formula  space group  case  functional  remark  result  measured
disilver selenide  P-3m1, trigonal  -  r2SCAN+rVV10  -  mean atomic volume 20.2 Å³/atom  Ag2Se (P212121): volume = 19.86 Å³/atom (290 K, diffraction)
Rh1 Ti1  P4/mmm, tetragonal  +1.5% uniaxial strain along [001]  HSE12s  -  average band velocity magnitude at EF 5.926 10⁵ m/s  -
RuCo2NiAl2  P3m1  -  r2SCAN  -  mean atomic volume 11.8 Å³/atom  -
Nb3TiSi2Sn2  P-3m1  P-3m1 order with 5% unlike pairs  PBEsol  -  mean atomic volume 18.6 Å³/atom  -
Bi1 I6 In1 Rb2  R3, rhombohedral  -  PBEsol  -  elastic tensor component C13 11.34 GPa; elastic tensor component C33 12.50 GPa; elastic tensor component C44 7.36 GPa; νH 0.357; longitudinal sound speed in the polycrystalline material 2.039 km/s; polycrystalline shear wave velocity 0.961 km/s  -
Co1 Pd1 S2  P-6m2, hexagonal  -  MACE-MPA-0 (machine-learned potential)  -  G_VRH 14.05 GPa; E_VRH 40.41 GPa; elastic tensor component C11 110.0 GPa; elastic tensor component C12 86.59 GPa; elastic tensor component C13 84.26 GPa; elastic tensor component C33 358.1 GPa  -
Ni1 Rh4  R-3m, rhombohedral  -  PBEsol  -  K0 278 GPa  -
Pt3 Se6 Te2 V1  P3m1, trigonal  +2% uniaxial strain along [11-20]  sX-LDA  -  calculated electronic band gap 0.00 eV  -
Ti3MoCo2Si3  Amm2  -2% biaxial strain in the (001) plane  r2SCAN+rVV10  -  electronic density of states near the Fermi level (within about 0.2 eV) 0.514 states/eV per atom  -
As1 Se3 Sn2 Te1  C2, monoclinic  on the lattice of Sn2SbTeSe3  PBEsol  -  electronic density of states near the Fermi level (within about 0.4 eV) 0.340 states/eV per atom  -
C4H4N2O3  P-1, triclinic  at 3 GPa  HSE06+D3  -  mean atomic volume 8.0 Å³/atom  C4H4N2O3 (P-1) at ambient pressure: volume = 9.08 Å³/atom (150 K, diffraction)
Co3 Nb2 Ni1 Si4  P-4m2, tetragonal  -  PBEsol+SOC  -  magnetic moment per atom 0.05 μB/atom  -
Cd1 Hg3 S4  P-43m, cubic  -  MACE-MPA-0+D3(BJ) (machine-learned potential)  -  E_form -0.32 eV atom⁻¹  -
Er1 Zn5  P6/mmm, hexagonal  -  PBEsol  -  D_calc 8.348 g/cm^3; average nearest-neighbor distance ⟨dNN⟩ 2.642 Å; unit cell dimension a 5.227 Å; c-axis lattice parameter 4.154 Å; mean distance d_avg of the 18 nearest atoms from the Er site 3.232 Å  a = 5.388, c = 4.185 Å (diffraction)
O1 P3 Zr4  Cmmm, orthorhombic  -  SevenNet-l3i5 (machine-learned potential)  without LO-TO splitting  highest-frequency Γ mode without LO–TO splitting 438 cm⁻¹  -
Ag4 Co1 Cu3  Pm, monoclinic  -  PET-OMat-S (machine-learned potential)  -  G_VRH 29.94 GPa; E_VRH 82.30 GPa; νH 0.374; longitudinal sound speed in the polycrystalline material 3.949 km/s; polycrystalline shear wave velocity 1.771 km/s; Debye temperature ΘD from the average sound velocity 242.2 K  -
Cd3 Pb1 Te4  Pm-3m, cubic  -  PBEsol  without LO-TO splitting  highest-frequency Γ mode without LO–TO splitting 121 cm⁻¹  -
Ga2 S1 Te1  P63mc, hexagonal  -  MS2  -  calculated electronic band gap 0.96 eV  -
Pb3Si2C3  Fmm2  -  MACE-MPA-0 (machine-learned potential)  doubtful: it relaxed to a cell whose proportions differ from the given one's by over 8%; without LO-TO splitting  highest-frequency Γ mode without LO–TO splitting 822 cm⁻¹  -
C23H11F5Se2S2  P-1, triclinic  -  rVV10  -  mean atomic volume 11.7 Å³/atom  -
As1 Cu3 S4  P-43m, cubic  -1% biaxial strain in the (111) plane  BEEF-vdW  -  mean atomic volume 19.0 Å³/atom  unstrained As1 Cu3 S4 (Pmn21): volume = 18.46 Å³/atom (diffraction)
Hg2 S3 Se3 Zn4  P3m1, trigonal  -  GLLB-SC  -  calculated direct gap Eg,dir 1.291 eV  -
As3 Bi4 Ga7  R3m, rhombohedral  -  r2SCAN  -  mean atomic volume 27.9 Å³/atom  -
Ga2SSe2  R3m  -  rVV10  -  mean atomic volume 21.7 Å³/atom  -